First-principles data

SnTe2 (tin ditelluride), isolated sheet, bilayer, parallel stacking, Te over Te by RPBE+D3 → electron work function 5.0 eV
diamond cubic Si (Fd-3m) by DFT-PBE → bulk modulus B 89 GPa [lab value: bulk modulus 98 GPa (cubic diamond, 298 K)]
PtO2, sheet, two layers, turned 180°, O over O by HSE06@PBE → valence band maximum below the vacuum level 8.1 eV
MoS2 (molybdenum disulfide), isolated sheet by DFT-HSE06 → computed band gap E_g 2.3 eV
K2BrI (C2/m) by DFT (LDA) → mean interatomic distance between bromine and its 6 nearest neighbouring atoms 3.229 angstrom
tetragonal MnNi3Zn4 (P4/mmm, tetragonal) by DFT-PBEsol → magnetization M 0.4 μB per atom
tetragonal ordered Sr0.5Ca0.5FeO2 (P4/mmm, tetragonal), 1/1 SL by DFT-PBE → electronic DOS in a window of about ±0.4 eV centered on the Fermi energy 0.448 states/eV per atom, spin polarization around the Fermi energy -57.28 %, largest on-site spin moment 2.630 Bohr magnetons
tetragonal LaPt2AlSi (P4/nmm, tetragonal) by DFT-PBE → average volume per atom 19 Å3/atom
trigonal ordered HfSTe0.5Se0.5 (P3m1, trigonal), 1/1 SL by DFT-PBEsol → computed band gap E_g 0.0 eV
anatase-type tin dioxide by DFT-PBEsol → maximum zone-centre phonon frequency ω_max of the modelled cell 722.4 1/cm
trigonal GaBNAs (P3m1, trigonal) by DFT-r2SCAN (remark: doubtful: it includes the strain energy of another functional's geometry) → enthalpy of formation -0.3 eV atom⁻¹
orthorhombic ZrO2 (zirconia) (Pca21, orthorhombic) by DFT-PBEsol → average volume per atom 11 Å3/atom [lab value: volume 11.28 Å³/atom (diffraction)]
TiSe2, sheet, two layers, parallel, Se over Ti by PBE+D3(BJ) → electronic DOS in a window of about ±0.2 eV centered on the Fermi energy 0.290 states/eV per atom, interlayer binding energy of the bilayer 0.461 J/m2
monoclinic NbSb2 (niobium diantimonide) (C2/m, monoclinic) by WC → electronic DOS in a window of about ±0.4 eV centered on the Fermi energy 0.250 states/eV per atom
BaSrTiSnO6 (P4mm), 1 + 1 superlattice by DFT (LDA) (remark: doubtful) → harmonic average of the effective mass of holes over crystal directions 1.095 m0
Bi4O4TeS (P4/mmm), 1 + 1 superlattice by MACE-MPA-0 (machine-learned potential) → enthalpy of formation -1.1 eV atom⁻¹